Calculated properties

Task: estimate the r2SCAN result for Mg2IrSn intermetallic (F-43m).
Answer: calculated bandgap 0.00 eV

Task: estimate the HSE06 result for half-Heusler LuPdSb (F-43m).
Answer: calculated bandgap 0.38 eV

Task: estimate the r2SCAN result for LiPd3In4 intermetallic (Im-3m).
Answer: calculated bandgap 0.00 eV

Task: estimate the HSE06 result for CaZrGeO5 (P-1).
Answer: calculated bandgap 5.63 eV

Task: estimate the HSE06 result for Cu2MgSiSe2S2 (C2).
Answer: calculated bandgap 2.48 eV

Q: What does HSE06 give for BaGeSi3O9 (P-6c2)?
A: The calculated bandgap is 5.99 eV.

Q: What does HSE06 give for InSiTe (R-3m)?
A: The calculated bandgap is 0.91 eV.

Q: What does HSE06+D3 give for ZnCrO4 (zinc chromium oxide) (Cmcm)?
A: The calculated bandgap is 3.54 eV.

Q: What does HSE06 give for KDySe4 (potassium dysprosium selenide) (P4/nbm) (remark: 4f levels left out)?
A: The calculated bandgap is 1.22 eV.

Task: estimate the HSE06 result for Sc2Zr5O13 (scandium zirconium oxide) (R3).
Answer: calculated bandgap 5.57 eV

Task: estimate the r2SCAN result for HfMo2B2 (P4/mbm).
Answer: calculated bandgap 0.00 eV

Task: estimate the DD-RSH-CAM with spin-orbit coupling result for double perovskite La2MgTiO6.
Answer: calculated bandgap 6.21 eV

Task: estimate the HSE06 result for ZrMoO5 (zirconium molybdenum oxide) (C2/c).
Answer: calculated bandgap 3.64 eV

Task: estimate the HSE06 result for Na2CdSnS4 (sodium cadmium tin sulfide) (I-4).
Answer: calculated bandgap 3.07 eV

Task: estimate the DD-RSH-CAM result for KAlF4 (potassium aluminum fluoride) (P4/mbm).
Answer: calculated bandgap 14.35 eV

Task: estimate the evGW0 result for SrTe3O8 (P42/m).
Answer: calculated bandgap 4.59 eV

Task: estimate the HSE06 with spin-orbit coupling result for BaGa2As2 (barium gallium arsenide) (P21/c).
Answer: calculated bandgap 1.67 eV

Q: What does HSE06 give for Cu3Te2S (Cmcm)?
A: The calculated bandgap is 0.00 eV.

Q: What does r2SCAN give for NaInNb(PO4)3 (R-3)?
A: The calculated bandgap is 3.62 eV.

Q: What does HSE06 give for Nd2O2Te (I4/mmm) (remark: 4f levels left out)?
A: The calculated bandgap is 2.25 eV.

Task: estimate the HSE06 result for MnTiSe4 (manganese titanium selenide) (P2/m).
Answer: calculated bandgap 0.00 eV

Task: estimate the PBEsol result for InGeTe3 (R-3).
Answer: calculated bandgap 0.43 eV

Task: estimate the HSE06 result for CsK(ClO4)2 (R-3m).
Answer: calculated bandgap 7.88 eV

Task: estimate the HSE06 result for Na2SiO3 (Cmc21).
Answer: calculated bandgap 5.84 eV

Q: What does HSE06 give for Cu3In2GaSe6 (copper indium gallium selenide) (C2)?
A: The calculated bandgap is 0.99 eV.

Task: estimate the r2SCAN result for 3R-LaCuO2.
Answer: calculated bandgap 2.74 eV

Q: What does HSE06 give for CuAuIn2Te2Se2 (C2)?
A: The calculated bandgap is 0.32 eV.

Q: What does r2SCAN give for BiGaTeO6 (P-31c)?
A: The calculated bandgap is 2.78 eV.
When BiGaTeO6 (P312) is measured, the band gap is 3.49 eV (298 K, UV-vis diffuse reflectance).

Task: estimate the HSE06 result for Sr2Si5N8 (Cc).
Answer: calculated bandgap 4.56 eV
Measurements on Sr2Si5N8 (Pmn21) find an optical gap of 4.68 eV (at an unstated temperature, by diffuse reflection, on a powder).

Task: estimate the an optimally tuned hybrid with spin-orbit coupling result for ZnHfN2 (zinc hafnium nitride) (P3m1).
Answer: calculated bandgap 3.33 eV

Task: estimate the DD-r2SCANH with spin-orbit coupling result for Ba2LaSbO6 (R-3).
Answer: calculated bandgap 7.09 eV

Task: estimate the HSE06 result for Cd3ZnS4 (I-42m).
Answer: calculated bandgap 2.36 eV